DFT results

WC run on Zr2NbSnTe8 (space group P2/m) finished: N(E) within ~0.4 eV of E_F = 0.443 states/eV per atom
PBEsol run on Bi2Sb2Te3Se3, sheet, -1.6% biaxial strain in its plane finished: computed energy gap = 0.44 eV
PET-OMAD-S (machine-learned potential) run on SnGe4SSe4 (space group C2/m) (remark: without LO-TO splitting) finished: highest Γ-point phonon frequency = 181 cm⁻¹
rev-vdW-DF2 run on Ge2InSbTe5 (space group P-3m1), +2.4% biaxial strain in the (0001) plane finished: unit-cell parameter a = 4.335 Å, lattice constant c = 33.72 Å, density = 6.174 g/cm3, average nearest-neighbor distance = 2.956 Å, shortest In nearest-neighbour distance = 2.960 Å, longest In–neighbour distance in the first coordination sphere = 3.138 Å [experiment: unstrained Ge2InSbTe5 (trigonal, P-3m1): density = 6.4356 g/cm³ (X-ray density from lattice parameters)]
HSE06@PBE run on LiBiSn2O6 (space group P4/mmm) finished: computed E_g^dir = 4.259 eV
PBEsol run on hexagonal close-packed lutetium (remark: without LO-TO splitting) finished: highest Γ-point phonon frequency = 128 cm⁻¹
GFN1-xTB (tight binding) run on ordered Sn0.125Si0.875C (space group Cm) finished: m_e* = 0.60 mₑ
HSE06 run on In2GaAlSbAs3 (space group Pmm2), -1% uniaxial strain along [010] finished: computed energy gap = 0.94 eV
PBE0 run on CsGeFI2 (space group P4/mmm) finished: computed energy gap = 1.91 eV
PBE run on rutile (titanium dioxide) finished: computed energy gap = 1.88 eV [experiment: band gap = 3.05 eV (rutile, approximate)]
LDA+U run on CrFeO3 (space group R3c), +2% biaxial strain in the (0001) plane finished: net spin moment = 0.00 Bohr magnetons per atom
PBEsol run on VCrBr6, ultrathin sheet finished: net spin moment = 0.62 Bohr magnetons per atom
LDA run on Li6In5Al (space group P3m1) finished: N(E) within ~0.4 eV of E_F = 0.165 states/eV per atom
r2SCAN run on YScAlInN4 (space group Cm), +2.4% uniaxial strain along [001], other dimensions held finished: average nearest-neighbor distance = 2.139 Å, shortest Al nearest-neighbour distance = 1.922 Å, longest Al–neighbour distance in the first coordination sphere = 2.169 Å
MACE-MPA-0+D3(BJ) (machine-learned potential) run on Y2InGaO6 (space group P-6m2) finished: elastic stiffness coefficient c44 = 84.94 GPa, VRH Poisson's ratio = 0.326, polycrystalline P-wave velocity = 6.596 km s⁻¹, transverse sound velocity v_t of the polycrystalline aggregate = 3.349 km s⁻¹, Debye temperature from elastic wave velocities = 469.1 K
r2SCAN+D3(BJ) run on antifluorite lithium telluride (space group Fm-3m) finished: volume per atom = 22.5 Å^3/atom [experiment: volume = 22.93 Å³/atom (diffraction)]
MACE-MPA-0 (machine-learned potential) run on PtNi5 (space group Cmmm) finished: volume per atom = 11.8 Å^3/atom
PBEsol run on Mg3PSb (space group P3m1), at 6 GPa (remark: doubtful) finished: mean high-frequency relative permittivity = 11.80, static refractive index n(0) averaged over directions = 3.435
GFN1-xTB (tight binding) run on ordered Sn0.2Si0.8C (space group R3m), +3.6% biaxial strain in the (11-20) plane, other dimensions held finished: directionally averaged hole effective mass (harmonic mean) = 1.114 mₑ, strain energy per atom = 42.59 meV/atom, ⟨σ_∥⟩ (tension positive) = 15.03 GPa
rVV10 run on SnPtS2Se2 (space group C2/m) finished: bulk elastic modulus = 38 GPa
PBEsol run on ordered Sc0.5In0.5N (space group Pmn21), +2.4% uniaxial strain along [001] finished: lowest q = 0 optical phonon frequency ν_opt (minus sign if imaginary) = 92.93 cm⁻¹, mean high-frequency relative permittivity = 7.016, static refractive index n(0) averaged over directions = 2.649
PBEsol run on ordered GeS0.5Se0.5, ultrathin sheet, +0.5% uniaxial strain in its plane, at right angles to a shortest lattice vector finished: ionisation energy = 4.43 eV
r2SCAN+rVV10 run on CsCl-type platinum manganese (remark: not the ground state) finished: volume per atom = 14.9 Å^3/atom [experiment: MnPt (P4/mmm): volume = 13.79 Å³/atom (diffraction)]
WC run on zinc-blende ZnS, +2.4% uniaxial strain along [111], other dimensions held finished: computed E_g^dir = 1.886 eV [experiment: unstrained ZnS (F-43m): band gap = 3.7 eV (295 K, optical transmission)]